Simulation summary

r2SCAN+rVV10 run on C18H22Cl4N6O4Pt [P-1] finished: me* = 18.00 mₑ
r2SCAN meta-GGA run on half-Heusler TiRhBi finished: me* = 0.92 mₑ
r2SCAN meta-GGA run on BaBi2Ta2O9 (barium bismuth tantalate) [No. 36] finished: me* = 0.52 mₑ
r2SCAN+rVV10 run on C20H14N4 [No. 2] finished: me* = 4.90 mₑ
r2SCAN+rVV10 run on C7H5N3O6 [No. 2] finished: me* = 4.10 mₑ
r2SCAN+rVV10 run on InGaSe3 [No. 9] finished: me* = 0.17 mₑ
r2SCAN meta-GGA run on TlGd(PO4)2 [I-4m2] finished: me* = 0.56 mₑ
r2SCAN+rVV10 run on RbBiSeS [No. 160] finished: me* = 0.25 mₑ
r2SCAN meta-GGA run on CrVO4-type indium phosphate finished: me* = 0.41 mₑ
r2SCAN meta-GGA run on Bi3O4Cl [No. 15] finished: me* = 0.38 mₑ
r2SCAN meta-GGA run on CaAl2O4 (monocalcium aluminate) [No. 11] finished: me* = 1.40 mₑ
r2SCAN meta-GGA run on half-Heusler ZrNiSn [F-43m] finished: me* = 0.60 mₑ; vs measured: ZrNiSn (F-43m): electron mass 2.9 mₑ (a density-of-states mass, with all three valleys, at 17 K, by angle-resolved photoemission, on a single crystal doped with antimony)
r2SCAN meta-GGA run on RbCoScS3 [No. 11] finished: me* = 3.40 mₑ
r2SCAN+rVV10 run on NaAgSn2Br6 [No. 146] finished: me* = 0.92 mₑ
r2SCAN+rVV10 run on BaOsO4I [No. 12] finished: me* = 8.10 mₑ
r2SCAN+rVV10 run on Cs2PaI5Br [No. 107] finished: me* = 17.00 mₑ
r2SCAN+rVV10 run on Tl3Ce2PuS6 [No. 12] finished: me* = 18.00 mₑ
r2SCAN+rVV10 run on Sr2CaSnTe4 [No. 10] finished: me* = 0.40 mₑ
r2SCAN+U+rVV10 run on Cs2KMoBr6 [No. 225] finished: me* = 1.00 mₑ
r2SCAN meta-GGA run on Rb3HSe2O8 (trirubidium hydrogen diselenate) [No. 15] finished: me* = 0.59 mₑ
HSE06+SOC run on Ba2PdS3 [No. 71] finished: me* = 0.23 mₑ
r2SCAN+rVV10 run on BaCdSbF [No. 129] finished: me* = 0.21 mₑ
r2SCAN+rVV10 run on C19H16ClNO3 [No. 4] finished: me* = 18.00 mₑ
r2SCAN meta-GGA run on Cs2GdYO4 [P-3m1] finished: me* = 0.52 mₑ
r2SCAN+U run on SrAg2FeF8 [P2/m] finished: me* = 4.20 mₑ
r2SCAN meta-GGA run on ZnGaAlO4 [No. 74] finished: me* = 0.32 mₑ
r2SCAN+U run on LaFeTeO6 [P-31c] finished: me* = 11.00 mₑ
r2SCAN meta-GGA run on RbAlO2 (rubidium aluminate) [No. 227] finished: me* = 0.40 mₑ
r2SCAN+rVV10 run on Ra2PuS6 [No. 137] finished: me* = 44.00 mₑ
r2SCAN meta-GGA run on gamma-tellurium dioxide finished: me* = 0.72 mₑ
r2SCAN+rVV10 run on KNaYCl5 [No. 15] finished: me* = 2.40 mₑ
r2SCAN+rVV10 run on BaPuCl6 [R-3] finished: me* = 39.00 mₑ